Crystal & Symmetry & Functional & Remark & Result & observed \\
\hline
Cd$_4$ZnBeSe$_6$ & Cm & GGA-PBEsol & - & hole effective mass m$_h$* harmonically averaged over directions 0.248 mₑ; shear modulus (VRH average) 20.52 GPa; isotropic Young's modulus in the Voigt–Reuss–Hill (VRH) scheme 55.01 GPa; Voigt-Reuss-Hill Poisson ratio ν$_{VRH}$ 0.341; isotropic aggregate V$_P$ 3.907 km/s & - \\
YCuTe$_2$ & R3m & TPSS & doubtful: the gap is so narrow that the bands may be inverted & hole effective mass m$_h$* harmonically averaged over directions 0.329 mₑ & - \\
ZnP$_2$ & I4$_1$22 & optB88-vdW & - & hole effective mass m$_h$* harmonically averaged over directions 0.255 mₑ & ZnP2 (P21/c): hole mass 4.27 m_e (along a, exciton reflectivity and transmission spectra) \\
HgCsRbTe & F-43m & AM05 & - & hole effective mass m$_h$* harmonically averaged over directions 0.911 mₑ; shear modulus (VRH average) 7.51 GPa; isotropic Young's modulus in the Voigt–Reuss–Hill (VRH) scheme 19.30 GPa; single-crystal elastic constant C11 20.39 GPa; single-crystal elastic constant C12 12.31 GPa & - \\
Sn$_2$BaCs$_2$Te$_4$ & C2/m & r²SCAN+SOC & - & hole effective mass m$_h$* harmonically averaged over directions 0.683 mₑ & - \\
In$_2$Zn$_2$MgO$_6$ & R3m & GGA-PBEsol & - & hole effective mass m$_h$* harmonically averaged over directions 0.711 mₑ; shear modulus (VRH average) 46.05 GPa; isotropic Young's modulus in the Voigt–Reuss–Hill (VRH) scheme 124.2 GPa; single-crystal elastic constant C11 215.3 GPa; single-crystal elastic constant C12 137.0 GPa & - \\
Cd$_3$PbS$_4$ & I-42m & LDA & - & hole effective mass m$_h$* harmonically averaged over directions 0.965 mₑ & - \\
Sn$_2$Ge$_2$SSe$_3$ & Pm & MS1 & - & hole effective mass m$_h$* harmonically averaged over directions 0.434 mₑ & - \\
Al$_2$CdO$_4$ & P-42m & TASK & doubtful & hole effective mass m$_h$* harmonically averaged over directions 4.971 mₑ & - \\
ZnLiRbSe$_2$ & I-4m2 & PBEsol+D3 & doubtful & hole effective mass m$_h$* harmonically averaged over directions 0.531 mₑ & - \\
Ag$_3$Na$_2$KSbP & R3m & r²SCAN & - & hole effective mass m$_h$* harmonically averaged over directions 0.301 mₑ & - \\
ScZnCsF$_6$ & P312 & r²SCAN+SOC & doubtful & hole effective mass m$_h$* harmonically averaged over directions 6.848 mₑ & - \\
GaB$_3$N$_4$ & P-43m & TPSS & - & hole effective mass m$_h$* harmonically averaged over directions 0.668 mₑ; mixing energy relative to BN and GaN in the F-43m structure 343.4 meV per atom & - \\
AlGa$_2$Sb$_2$As & Imm2 & r²SCAN & - & hole effective mass m$_h$* harmonically averaged over directions 0.133 mₑ & - \\
GaYAg$_2$Se$_4$ & I-4 & GGA-PBEsol & doubtful & hole effective mass m$_h$* harmonically averaged over directions 1.662 mₑ & - \\
Ba3SrCd2S6 & Cm & r²SCAN & doubtful & hole effective mass m$_h$* harmonically averaged over directions 0.719 mₑ & - \\
PdTeBr$_2$ & P2$_1$/m & GAM & - & hole effective mass m$_h$* harmonically averaged over directions 0.621 mₑ & - \\
Ba$_3$OS$_2$ & P-3m1 & GGA-PBEsol & - & hole effective mass m$_h$* harmonically averaged over directions 0.637 mₑ; shear modulus (VRH average) 23.44 GPa; isotropic Young's modulus in the Voigt–Reuss–Hill (VRH) scheme 61.24 GPa; single-crystal elastic constant C11 76.14 GPa; single-crystal elastic constant C12 43.43 GPa & - \\
NaKSb$_2$O$_4$ & C2 & GGA-PBEsol & doubtful & hole effective mass m$_h$* harmonically averaged over directions 1.348 mₑ & - \\
CdMg$_3$TeS$_3$ & R3m & r²SCAN & - & hole effective mass m$_h$* harmonically averaged over directions 0.597 mₑ; frequency of the highest optical mode at Γ in the computed cell 319.2 1/cm; mixing energy relative to Mg$_3$CdTe$_4$ and Mg$_3$CdS$_4$ in the P-43m structure 41.62 meV per atom & - \\
V$_2$Sr$_2$O$_7$ & C2/m & GGA-PBEsol & - & hole effective mass m$_h$* harmonically averaged over directions 2.819 mₑ; shear modulus (VRH average) 23.63 GPa; isotropic Young's modulus in the Voigt–Reuss–Hill (VRH) scheme 63.15 GPa; Voigt-Reuss-Hill Poisson ratio ν$_{VRH}$ 0.336; isotropic aggregate V$_P$ 5.146 km/s & - \\
Cd4HgS5 & R3m & r²SCAN & - & hole effective mass m$_h$* harmonically averaged over directions 0.316 mₑ & - \\
PtTeCl2 & P21/m & rev-vdW-DF2 & doubtful: it relaxed to a cell whose proportions differ from the given one's by over 8% & hole effective mass m$_h$* harmonically averaged over directions 1.619 mₑ & - \\
Cs2CaCd2Te4 & C2/m & r²SCAN & - & hole effective mass m$_h$* harmonically averaged over directions 0.603 mₑ & - \\